{"formula": "ordered Mg0.5Zn0.5Te", "sg": "P-4m2, #115", "case": "(001) plane strained biaxially by -4.5%, remaining dimensions unchanged", "xc": "PBEsol", "calculated Eg (direct) [eV]": 1.825}
{"formula": "cubic CdSe", "sg": "F-43m, #216", "case": "(001) plane strained biaxially by +2.4%, remaining dimensions unchanged", "experiment": "unstrained CdSe (sphalerite, F-43m): band gap = 1.7 eV (300 K, direct)", "xc": "PBEsol", "calculated Eg (direct) [eV]": 0.335}
{"formula": "α-Li2O", "case": "biaxially strained by -1% in the (001) plane", "xc": "HSE06@PBE", "calculated Eg (direct) [eV]": 7.272}
{"formula": "CaCN2", "sg": "R-3m, #166", "xc": "r²SCAN+rVV10", "calculated Eg (direct) [eV]": 4.716}
{"formula": "TiNiSi", "sg": "F-43m", "xc": "GW (G0W0@PBE)", "calculated Eg (direct) [eV]": 2.075}
{"formula": "stishovite (SiO2)", "sg": "P42/mnm", "case": "at 2 GPa", "experiment": "SiO2 (P42/mnm) at ambient pressure: optical gap = 8.75 eV (single crystal, 290 K, optical absorption threshold)", "xc": "B3LYP", "calculated Eg (direct) [eV]": 7.951}
{"formula": "AlBP2", "sg": "P-4m2, #115", "case": "+1% axial strain in the [100] direction", "xc": "PBE0", "calculated Eg (direct) [eV]": 2.168}
{"formula": "rock-salt BaSe", "sg": "Fm-3m", "case": "at 4 GPa", "experiment": "BaSe (NaCl type, Fm-3m) at ambient pressure: smallest direct gap = 3.66 eV (single crystal, 2 K, direct gap at X point)", "xc": "HSE06@PBE", "calculated Eg (direct) [eV]": 2.719}
{"formula": "rocksalt BaS", "experiment": "smallest direct gap = 3.94 eV (NaCl structure, 2 K, at X)", "xc": "PBE0", "calculated Eg (direct) [eV]": 4.142}
{"formula": "wurtzite BP", "sg": "P6_3mc, #186", "case": "+3% axial strain in the [0001] direction", "experiment": "BP (F-43m): smallest direct gap = 4.25 eV (film, photo- and electroreflectance)", "xc": "GW (G0W0@PBE)", "calculated Eg (direct) [eV]": 3.438}
{"formula": "BN", "sg": "P-6m2, #187", "case": "(0001) plane strained biaxially by +3%, remaining dimensions unchanged", "experiment": "BN (hexagonal (h-BN), P63/mmc): smallest direct gap = 6.45 eV (film, doped, 300 K, photocurrent excitation spectroscopy)", "xc": "GW (G0W0@PBE)", "calculated Eg (direct) [eV]": 5.749}
{"formula": "In2AlN3", "sg": "P-3m1, #164", "xc": "HSE03", "calculated Eg (direct) [eV]": 2.109}
{"formula": "CaAl2Si2-type BaMg2As2", "sg": "P-3m1", "xc": "GW (G0W0@PBE)", "calculated Eg (direct) [eV]": 2.256}
{"formula": "Sr2NH", "sg": "R-3m, #166", "case": "-1.2% axial strain in the [11-20] direction", "xc": "vdW-DF-cx", "calculated Eg (direct) [eV]": 1.782}
{"formula": "alpha-BeSO4", "case": "biaxially strained by +1% in the (001) plane", "xc": "HSE06@PBE", "calculated Eg (direct) [eV]": 9.149}
{"formula": "6H-SiC", "sg": "P63mc", "case": "started as P63mc (form 1)", "experiment": "SiC (3C, F-43m): smallest direct gap = 6.0 eV (298 K)", "xc": "GW (G0W0@PBE)", "calculated Eg (direct) [eV]": 4.063}